Computed values

AuInO2 (C2/m), neutral In vacancy, In-rich | DFT (r2SCAN) | E_form: 5.04 eV
Ho2ScHfRe6Os2 (10-10) (P3m1) | DFT (r2SCAN) | surface energy per unit area: 2.50 J m-2
Pd5Tl3 (010) (Pmma) | DFT (r2SCAN) | surface energy per unit area: 0.92 J m-2
NdTmO2Te (001) (I4mm) | DFT (r2SCAN) (remark: may be polar) | surface energy per unit area: 0.79 J m-2
RbSrCl3 (R-3) | r2SCAN+rVV10 | shear modulus G: 5 GPa | E-modulus: 14 GPa
InGaS2 (C2/c) | DFT (r2SCAN) | net magnetization: 0.00 μ_B/atom
AlGe7 (P-43m) | DFT (r2SCAN) | shear modulus G: 29 GPa | E-modulus: 76 GPa
Ag4Hg3Sn2Se9 (010) (P1) | r2SCAN+rVV10 (remark: perhaps lowered by a distortion) | surface energy per unit area: 0.37 J m-2
TaPd12Al3 (114) (P4/mmm) | DFT (r2SCAN) | surface energy per unit area: 1.62 J m-2
AgGa6Br6Cl5 (P1) | r2SCAN, without spin-orbit coupling, at 300 K | electron density-of-states effective mass: 0.75 m_e | valence-band DOS effective mass: 1.46 m_e
Zn3CoO4 (Pmn21), face: (2 1 0), u: Co 4 | r2SCAN+U with 4 eV on Co | overpotential for water oxidation to O₂: 1.02 V | reaction free energy of the OH* → O* step: 2.25 eV | OH adsorption free energy: 0.78 eV
NiPt (P63/mmc) | DFT (r2SCAN) | formation energy: -0.03 eV/atom [experiment: NiPt (P4/mmm): formation enthalpy -19 kJ/mol (298 K, calorimetry)]
YFe5As (P4/nmm) | DFT (r2SCAN) | density ρ: 7.07 g cm⁻³ | ΔE vs. competing phases: 193 meV per atom | cohesive energy per atom: 4.66 eV/atom | DOS at the Fermi level: 0.72 per eV per atom
Na2Ba3Ca5B6N12 (120) (P2/m) | DFT (r2SCAN) (remark: may be polar) | surface energy per unit area: 1.11 J m-2
Pt3Se2S4 (P3m1) | r2SCAN+rVV10 | average volume per atom: 19.5 A^3/atom
MnTiN2 (P4/mmm) | DFT (r2SCAN) | average volume per atom: 9.4 A^3/atom
Y23Ir20 (P-3m1) | DFT (r2SCAN) | formation energy: -0.84 eV/atom
L12 YPt3 (Pm-3m), (110) surface | DFT (r2SCAN) | surface energy per unit area: 1.87 J m-2
CaSc2O (P4/nmm) | DFT (r2SCAN) | net magnetization: 0.00 μ_B/atom
AgMgGe22O46 (P-1) | DFT (r2SCAN) (remark: the magnetic order is undecided) | net magnetization: 0.01 μ_B/atom
Co5BeGa4 (P4/mmm), (001) surface | DFT (r2SCAN) | surface energy per unit area: 2.32 J m-2
Zr3Ge2 (P4/mbm) | DFT (r2SCAN) | shear modulus G: 86 GPa | E-modulus: 211 GPa
NiAs-type MgSe (P63/mmc) | r2SCAN+rVV10 | density ρ: 4.23 g cm⁻³ | ΔE vs. competing phases: 12 meV per atom | cohesive energy per atom: 3.71 eV/atom [experiment: MgSe (phase not stated): density 4.21 g/cm³, cohesive energy 662 kJ/mol (heats of formation)]
KMnO4 (Pnma), compare: mixture | LDA against the same mixture relaxed again | LDA energy relative to the mixture of competing phases: -214 meV per atom